With GGA-PBEsol, we obtain for CaZn3O4 in P3m1, #156 an effective mass of electrons of 0.22 m_0.

With rVV10, we obtain for CuSn2ZnO4 in P4/nmm, #129 a highest spin moment of any atom of 0.106 μ_B.

With HSE06@PBE, we obtain for a sheet of GaSe (+1% uniaxial strain along a shortest lattice vector) an ionisation energy of 6.22 eV.

With GGA-PBEsol, we obtain for Si2CGe in Cm, #8 a shortest bond length from Ge to its first coordination sphere of 2.291 Å and a first-shell Ge bond distance (max.) of 2.455 Å.

Calculations on Ba2CaTi3O9 in Cmmm, #65 with MACE-MPA-0+D3(BJ) (machine-learned potential) yield a ΔE_f of -3.31 eV atom⁻¹.

With GGA-PBEsol, we obtain for ordered Hg0.5Zn0.5S in Cm, #8 (+1.6% biaxial strain parallel to (001), zero out-of-plane strain) a theoretical band gap of 0.35 eV.

Calculations on MgZnGa in I-4m2, #119 with GGA-PBEsol yield a D(E) averaged from about 0.2 eV below to about 0.2 eV above E_F of 0.463 states/eV per atom and a mean Fermi velocity ⟨v_F⟩ of 11.19 10⁵ m/s.

Calculations on In5GaN6 in P3m1 (-3% uniaxial strain along [11-20]) with PBEsol+D3(BJ) yield a theoretical band gap of 0.00 eV.

With mBJ, we obtain for AlB4N5 in Cm, #8 (at a pressure of 12 GPa) a theoretical band gap of 3.17 eV.

Calculations on TiPtSi in Pnma with GGA-PBEsol yield an atomic volume of 14.5 Å³/atom.

With PET-OMAD-S (machine-learned potential), we obtain for ordered Sc0.6In0.2Al0.2N in Cm, #8 a lowest optical phonon frequency at Γ (imaginary shown as negative) of 139.5 cm^-1.

With PET-OMat-S (machine-learned potential), we obtain for HfIr3 in Pm-3m an atomic volume of 15.6 Å³/atom. As measured, it has a volume of 15.13 Å³/atom (diffraction).

With GGA-PBE, we obtain for inverse Heusler Mn2CoAl in F-43m, #216 (with the lattice vectors of Mn2CoSi) (remark: doubtful) a highest spin moment of any atom of 2.400 μ_B.

Calculations on HfNbN2 in C2/m, #12 with GGA-PBEsol yield a D(E) averaged from about 0.2 eV below to about 0.2 eV above E_F of 0.343 states/eV per atom.

Calculations on TaTiSi2 in Cmmm, #65 (+0.8% (010) biaxial strain) with DFT-LDA yield a lattice constant a of 3.538 Å, a cell parameter along the b axis of 4.423 Å, a c of 7.504 Å, a theoretical density of 8.061 g cm⁻³, a mean NN distance of 2.560 Å and a shortest bond length from Si to its first coordination sphere of 2.541 Å.

Calculations on anatase TiO2 in I4_1/amd, #141 (-3% biaxial strain parallel to (110), zero out-of-plane strain) with r²SCAN+rVV10 yield an effective mass of electrons of 0.56 m_0. In experiments on unstrained TiO2 (anatase, I41/amd), the electron mass is 1 m_e (approximate).

With GGA-PBE, we obtain for PdAuAgIn in F-43m, #216 (+1.5% biaxial strain parallel to (111), zero out-of-plane strain) a D(E) averaged from about 0.2 eV below to about 0.2 eV above E_F of 0.316 states/eV per atom and a mean Fermi velocity ⟨v_F⟩ of 11.78 10⁵ m/s.

Calculations on HgZnSe2 in P3m1 (-1.6% biaxial strain in the (10-10) plane) with GGA-PBE yield an atomic volume of 26.6 Å³/atom.

With r²SCAN, we obtain for Al3B3N5P in Amm2, #38 a D(E) averaged from about 0.4 eV below to about 0.4 eV above E_F of 0.087 states/eV per atom.

Calculations on 3R-CuInO2 with PET-OMat-S (machine-learned potential) (remark: without LO-TO splitting) yield a highest-frequency Γ mode without LO–TO splitting of 627 cm^-1. Experiment gives CuInO2 (R-3m) a highest zone-centre phonon of 678 cm⁻¹ (3-layer polytype, powder, Raman).

Calculations on GaAl2N3 in P3m1, #156 (+1% (0001) biaxial strain) with PET-OMAD-S (machine-learned potential) yield an atomic volume of 10.9 Å³/atom.

With r²SCAN, we obtain for TaTiSiGe in Pmm2, #25 an atomic volume of 15.8 Å³/atom.

With GGA-PBEsol, we obtain for Al5InN4As2 in Cm (+2.4% uniaxial strain along [001], other dimensions held) a mean NN distance of 2.039 Å, a shortest bond length from In to its first coordination sphere of 2.146 Å and a first-shell In bond distance (max.) of 2.184 Å.

With r²SCAN, we obtain for BeGeCTe in I212121 a theoretical density of 5.449 g cm⁻³, a mean NN distance of 2.090 Å, a lattice constant a of 4.955 Å, a cell parameter along the b axis of 5.011 Å, a c of 10.86 Å and a Ge-site bond length averaged over the 2 nearest neighbours of 2.019 Å.

Calculations on ilmenite TiFeO3 in R-3 (+2% biaxial strain in the (0001) plane) with GGA-PBE yield a net magnetic moment μ of 0.80 μB/atom.

Calculations on hexagonal CsCdBr3 (+1% [0001] uniaxial strain) with GGA-PBE yield an effective mass of electrons of 0.32 m_0.

Calculations on GeSSe in P2/m with PBE+D3(BJ) yield a theoretical density of 4.869 g cm⁻³, a mean NN distance of 2.474 Å, a lattice constant a of 5.881 Å, a cell parameter along the b axis of 3.507 Å, a c of 6.074 Å and a lattice angle β of the conventional cell of 90.59 °. As measured, GeSSe (β) has a density of 3.6 g/cm³ (after shock compression).

With GGA-PBEsol, we obtain for Na3SbTe4 in Pm-3m, #221 a C11 of 89.28 GPa, a C12 of 5.29 GPa and a C44 of -5.84 GPa.

Calculations on CuMnS2 in R-3m, #166 (with the lattice vectors of CuMnSe2) with GGA-PBE yield a theoretical band gap of 0.00 eV.

Calculations on rutile HfO2 (+1% (001) biaxial strain) with GGA-PBE yield an atomic volume of 12.9 Å³/atom. In the lab, unstrained HfO2 (P21/c) shows a volume of 11.53 Å³/atom (diffraction).

Calculations on FeTaO4 in P21/c with AM05 (remark: doubtful: it includes the strain energy of another functional's geometry) yield a ΔE_f of -2.23 eV atom⁻¹.

Calculations on Y2ZnCrO6 in P2_1/c, #14 with r²SCAN yield a net magnetic moment μ of 0.20 μB/atom.